Computed values

MACE-MPA-0 (machine-learned potential) predicts that Bi2FeAlO6 (#146) (remark: not the ground state; without LO-TO splitting) has a highest zone-center phonon frequency of 616 cm-1. DFT-PBEsol gives a sheet of MgCdCl4 (+4% uniaxial strain in its plane, at right angles to a shortest lattice vector) (remark: without LO-TO splitting) a highest zone-center phonon frequency of 330 cm-1. PET-OMat-S+D3(BJ) (machine-learned potential) predicts that vacancy-ordered double perovskite cesium hafnium chloride (remark: without LO-TO splitting) has a highest zone-center phonon frequency of 322 cm-1. PBE+D3(BJ) gives Mg2AsCl (R3m) (remark: without LO-TO splitting) a highest zone-center phonon frequency of 331 cm-1. DFT-PBE gives CuPt-ordered InGaAs2 (+3.6% equibiaxial strain in (0001), other strain components zero) (remark: without LO-TO splitting) a highest zone-center phonon frequency of 226 cm-1. When unstrained SnO2 (rutile, P42/mnm) is measured, the highest zone-centre phonon is 782 cm⁻¹ (single crystal, B2g, Raman active). SevenNet-l3i5+D3(BJ) (machine-learned potential) predicts that tetragonal rutile tin dioxide (uniaxial strain ∥ [001]: -2%) (remark: without LO-TO splitting) has a highest zone-center phonon frequency of 748 cm-1. In the lab, unstrained InSe (gamma (layered), R3m) shows a highest zone-centre phonon of 227 cm⁻¹ (Raman). PET-OMAD-S+D3(BJ) (machine-learned potential) predicts that monoclinic indium monoselenide ((010) biaxial strain, ε = +0.75%) (remark: without LO-TO splitting) has a highest zone-center phonon frequency of 215 cm-1. PET-OMat-S (machine-learned potential) gives Al2NP (P3m1) (remark: without LO-TO splitting) a highest zone-center phonon frequency of 628 cm-1. In the lab, unstrained MnF2 (rutile, antiferromagnetic, P42/mnm) shows a highest zone-centre phonon of 480.5 cm⁻¹ (5 K, Raman scattering). MACE-MPA-0 (machine-learned potential) gives rutile MnF2 (P42/mnm) (+1.2% biaxial strain in the (001) plane) (remark: not the ground state; without LO-TO splitting) a highest zone-center phonon frequency of 355 cm-1. DFT-PBEsol predicts that hexagonal tungsten carbide ((0001) biaxial strain, ε = -1.5%) (remark: without LO-TO splitting) has a highest zone-center phonon frequency of 639 cm-1. DFT-PBE gives PZT 50/50 (#99) (remark: without LO-TO splitting) a highest zone-center phonon frequency of 741 cm-1. SevenNet-l3i5 (machine-learned potential) predicts that Sn2GePb5 (#156) (remark: doubtful: it relaxed to a cell whose proportions differ from the given one's by over 8%; without LO-TO splitting) has a highest zone-center phonon frequency of 162 cm-1. DFT-PBE predicts that Pb6SSe4Te (P-6m2) (remark: without LO-TO splitting) has a highest zone-center phonon frequency of 183 cm-1. MACE-MPA-0 (machine-learned potential) gives Ta2VN3 (#174) (remark: without LO-TO splitting) a highest zone-center phonon frequency of 479 cm-1. DFT-PBE gives CsSe2O6 (#227) (remark: without LO-TO splitting) a highest zone-center phonon frequency of 509 cm-1. MEAM (force field) gives TiNiAl2 (I4/mmm) (+3% uniaxial strain along [001]) (remark: doubtful: it relaxed to a cell whose proportions differ from the given one's by over 8%; without LO-TO splitting) a highest zone-center phonon frequency of 389 cm-1.